Crystal	Space group	Case	Method	Remark	Result	measured
InTeI	P2_1/c, monoclinic	-	rev-vdW-DF2	-	calculated VBM–CBM gap 1.03 eV	-
NaAlO2	R3m	at 4.5 GPa	DFT-PBE	-	electron effective mass 0.41 m0	-
BiGaFe3Y	P-6m2, hexagonal	-1.5% uniaxial strain along [1-100]	SevenNet-0 (machine-learned potential)	-	total energy per atom referenced to zero strain 1.255 meV atom⁻¹; uniaxial stress (tension positive) -1.537 GPa	-
BaK2GeO4	I-4, tetragonal	-	LAK	-	average volume per atom 20.4 A^3/atom	-
Al2In2ScN5	C2/m, monoclinic	-	PET-OMat-S (machine-learned potential)	-	incompressibility 191 GPa	-
GaIn5N6	P3m1, trigonal	-	DFT-PBEsol	-	average volume per atom 14.8 A^3/atom	-
Al4TeSe2S	P3, trigonal	+2% biaxial strain in the (0001) plane	PBE+D3(BJ)	-	average volume per atom 26.0 A^3/atom	-
SrGd2Al2O7	I4/mmm	-	PBE+U	-	calculated E_g sampled on the k-grid (possibly larger than the full-zone gap, set to 0 when less than 0.1 eV) 3.64 eV	-
PbSiCTe	R3m, rhombohedral	at 3 GPa	r2SCAN+rVV10	-	average volume per atom 24.2 A^3/atom	-
AlBN2	Cm, monoclinic	+0.5% biaxial strain in the (001) plane	PW91	doubtful	harmonic mean of the directional hole effective masses 0.976 m0	-
fluorite CdF2	Fm-3m, cubic	-2.4% biaxial strain in the (001) plane	DFT-PBE	-	average volume per atom 13.4 A^3/atom	unstrained CdF2 (Fm-3m): volume = 13.03 Å³/atom (diffraction)
MnCdO2	C2/m, monoclinic	-	BLYP	-	total magnetic moment per atom 0.00 Bohr magnetons per atom	-
ZnCo	P-6m2, hexagonal	+0.75% biaxial strain in the (0001) plane	DFT-PBEsol	-	lowest optical-branch frequency at the BZ center (negative for an imaginary mode) 135.8 cm^-1	-
Pb3ZrTi2O9	P4mm	-	DFT-PBEsol	-	harmonic mean of the directional hole effective masses 0.498 m0	-
In3P2Sb	P3m1, trigonal	-	DFT-PBEsol	-	E_f -0.11 eV atom⁻¹	-
Ge2Pb5C5	P3m1, trigonal	-	DFT-PBE	-	average DOS within approximately ±0.4 eV of the Fermi level 0.377 states/eV per atom	-
Mg2Ge2N3Cl3	R3, rhombohedral	+2.4% biaxial strain in the (10-10) plane	DFT (LDA)	doubtful	harmonic mean of the directional hole effective masses 0.823 m0	-
Fe3Co3Zn2C2	P4mm	-1% biaxial strain in the (001) plane	SevenNet-l3i5 (machine-learned potential)	-	total energy per atom referenced to zero strain 2.052 meV atom⁻¹; half-trace of the in-plane stress tensor (compression negative) -3.138 GPa	-
Si5C4Ge	R3m	-	PET-OMat-S (machine-learned potential)	-	average volume per atom 12.7 A^3/atom	-
AlInSe3	Cm, monoclinic	-	DFT-PBEsol	-	calculated E_g (direct) 1.091 eV	-
RuPbO4	Cmmm, orthorhombic	at 4 GPa	DFT (LDA)	-	total magnetic moment per atom 0.00 Bohr magnetons per atom	-
PbSe	-	sheet, +4.8% biaxial strain in its plane	DFT-PBEsol	without LO-TO splitting	highest optical phonon frequency at Γ 186 cm^-1	-
MoTi2N3	P-3m1, trigonal	-	PET-OMat-S (machine-learned potential)	-	E_f -1.25 eV atom⁻¹	-
NiAs-type TiS	-	+1.5% biaxial strain in the (0001) plane	PET-OMAD-S (machine-learned potential)	-	lowest optical-branch frequency at the BZ center (negative for an imaginary mode) 233.9 cm^-1	-